DFT results

formula  symmetry  system  theory  remark  average volume per atom [Å^3/atom]  observed
Si₂GeSn  Cm, monoclinic  -  GGA-PBEsol  -  24.8  -
K₃NaN₄Cl₂  Cm, monoclinic  -  r²SCAN  -  21.7  -
In₄Al₃P₂Sb₅  R3m, rhombohedral  -  GGA-PBEsol  -  29.5  -
ScIr₂Ga₄  R-3m, rhombohedral  -  r2SCAN+SOC  -  16.0  -
manganese aluminum germanide  I4mm, tetragonal  -  BEEF-vdW  -  13.2  MnAlGe (P4/nmm): volume = 15.15 Å³/atom (diffraction)
GaBr₂I  C2/m, monoclinic  at 4 gigapascals  DFT-LDA  -  28.4  -
SnCSi  P-3m1, trigonal  -  HSEsol+SOC  -  16.9  -
YSI  Pmmn, orthorhombic  -  r2SCAN+D3(BJ)  -  34.2  -
TaPt₂S₃Se₃  P3m1, trigonal  uniaxial strain ∥ [1-100]: -0.8%  r2SCAN+D3(BJ)  -  20.5  -
SnSi₃S₈  P-4, tetragonal  -  PET-OMAD-S (machine-learned potential)  -  23.2  -
KYTe₂  P-3m1, trigonal  -  GGA-PBEsol  -  34.8  -
Hf₂ZrAu₃Ag₃Zn₃  Imm2, orthorhombic  -  GGA-PBEsol  -  17.1  -
CsRb₃K₂As₂  P3m1, trigonal  at 3 gigapascals  BEEF-vdW  -  37.3  -
InGa₂Te₂Se  Cm, monoclinic  +1.5% isotropic strain within the (001) plane  r2SCAN+D3(BJ)  -  31.3  -
MgHgS₂  P3m1, trigonal  -  WC  -  24.4  -
Rb₃BiF₆  R3, rhombohedral  -  GGA-PBEsol  -  22.1  -
ScTiMn₄  F-43m, cubic  -3% isotropic strain within the (111) plane  r²SCAN  doubtful  13.4  -
RbAg₅  P6/mmm, hexagonal  -  r2SCAN+SOC  -  22.5  -
Zr₂AgGa  P4/mmm, tetragonal  -  WC  -  18.6  -
TiNb₂B₄  Immm, orthorhombic  -  r²SCAN  -  10.2  -
HfTiNiW3  R3m  -  HSE  -  16.4  -
ScFe  Pm-3m, cubic  -  HSE  doubtful  18.0  -
Re₃SnGe₂  P6/mmm, hexagonal  -  HSE12s  -  17.8  -
YSi2TaS8  I-4m2  -  MACE-MPA-0 (machine-learned potential)  -  21.9  -
La₄PdAg₃  P4/mmm, tetragonal  -  GGA-PBEsol  -  25.7  -
CsRbAuF6  Cm  +1% biaxial strain in the (010) plane  HSE  -  19.4  -
Ag₂MnPbS₄  I-42m, tetragonal  -  HSE  doubtful: it relaxed to a cell whose proportions differ from the given one's by over 8%  24.6  -
Cu₄SiP  R-3m, rhombohedral  -  r2SCAN+SOC  -  13.6  -
RbMg₄P₂As  P4/mmm, tetragonal  -  r²SCAN  -  25.1  -
ScY₂Ga₂N₅  R3m, rhombohedral  -  GGA-PBEsol  -  14.5  -
Sc₆In₃PN₂  C2/m, monoclinic  -  HSE12s  -  18.6  -
perovskite barium stannate  -  -  rVV10  -  14.7  volume = 13.87 Å³/atom (diffraction)